Na2Mg2Al(PO4)3 (#45) was studied in r²SCAN (remark: without LO-TO splitting), where its highest phonon wavenumber at q = 0 (without LO–TO splitting) equals 1172 cm-1.
TaVO5 (#85) was studied in r²SCAN+U+rVV10 (remark: without LO-TO splitting), where its highest phonon wavenumber at q = 0 (without LO–TO splitting) equals 987 cm-1.
Within r²SCAN, CdZn2TeIBr3 (Imm2) (remark: without LO-TO splitting) is found to have a highest phonon wavenumber at q = 0 (without LO–TO splitting) of 210 cm-1.
TiV2O7 (Cmmm) was studied in r²SCAN+U (remark: without LO-TO splitting), where its highest phonon wavenumber at q = 0 (without LO–TO splitting) equals 1037 cm-1.
As measured, MgWO4 (P2/c) has a highest zone-centre phonon of 917 cm⁻¹ (Raman spectroscopy). MgWO4 (#12) was studied in r²SCAN+U (remark: without LO-TO splitting), where its highest phonon wavenumber at q = 0 (without LO–TO splitting) equals 1019 cm-1.
Within r²SCAN+U, MgTiV2O8 (#2) (remark: without LO-TO splitting) is found to have a highest phonon wavenumber at q = 0 (without LO–TO splitting) of 1002 cm-1.
ZnSiO3 (#62) was studied in PBE0 (remark: without LO-TO splitting), where its highest phonon wavenumber at q = 0 (without LO–TO splitting) equals 856 cm-1.
ZnTeO3 (Pnma) was studied in r²SCANh (remark: without LO-TO splitting), where its highest phonon wavenumber at q = 0 (without LO–TO splitting) equals 733 cm-1.
Ba2InTaS6 (#14) was studied in r²SCAN (remark: without LO-TO splitting), where its highest phonon wavenumber at q = 0 (without LO–TO splitting) equals 407 cm-1.
KCd2AlTe4 (#121) was studied in r²SCAN+rVV10 (remark: without LO-TO splitting), where its highest phonon wavenumber at q = 0 (without LO–TO splitting) equals 330 cm-1.
Li2CuTiO4 (#12) was studied in r²SCAN+U (remark: without LO-TO splitting), where its highest phonon wavenumber at q = 0 (without LO–TO splitting) equals 643 cm-1.
Within HSE, KCN3 (P1) (remark: without LO-TO splitting) is found to have a highest phonon wavenumber at q = 0 (without LO–TO splitting) of 2224 cm-1.
La(N3)F2 (P21/m) was studied in r²SCANh (remark: without LO-TO splitting), where its highest phonon wavenumber at q = 0 (without LO–TO splitting) equals 2263 cm-1.
Within r²SCAN, Sr3CaB8O16 (P-1) (remark: without LO-TO splitting) is found to have a highest phonon wavenumber at q = 0 (without LO–TO splitting) of 1438 cm-1.
InGe2P (#31) was studied in r²SCAN+rVV10 (remark: without LO-TO splitting), where its highest phonon wavenumber at q = 0 (without LO–TO splitting) equals 361 cm-1.
Na2Cr3Hf4Si3O24 (P1) was studied in r²SCAN (remark: without LO-TO splitting), where its highest phonon wavenumber at q = 0 (without LO–TO splitting) equals 1116 cm-1.
Zr3TaO3NS4 (#4) was studied in r²SCAN (remark: without LO-TO splitting), where its highest phonon wavenumber at q = 0 (without LO–TO splitting) equals 764 cm-1.
Within r²SCAN0, Sr3Lu4O9 (#10) (remark: without LO-TO splitting) is found to have a highest phonon wavenumber at q = 0 (without LO–TO splitting) of 553 cm-1.
RbCuMg3Te4 (#6) was studied in HSEsol (remark: without LO-TO splitting), where its highest phonon wavenumber at q = 0 (without LO–TO splitting) equals 300 cm-1.
Within r²SCANh, ZnTiMoO6 (#146) (remark: without LO-TO splitting) is found to have a highest phonon wavenumber at q = 0 (without LO–TO splitting) of 833 cm-1.
Within r²SCANh, CsLu4Ga3Hf2O15 (#143) (remark: without LO-TO splitting) is found to have a highest phonon wavenumber at q = 0 (without LO–TO splitting) of 691 cm-1.
Within r²SCAN+U, Na3CaFe2(PO4)3 (#15) (remark: without LO-TO splitting) is found to have a highest phonon wavenumber at q = 0 (without LO–TO splitting) of 1153 cm-1.
KNa2CaFe2(PO4)3 (#15) was studied in r²SCAN+U (remark: without LO-TO splitting), where its highest phonon wavenumber at q = 0 (without LO–TO splitting) equals 1123 cm-1.
Sr2PaP3 (#15) was studied in r²SCAN+rVV10 (remark: without LO-TO splitting), where its highest phonon wavenumber at q = 0 (without LO–TO splitting) equals 310 cm-1.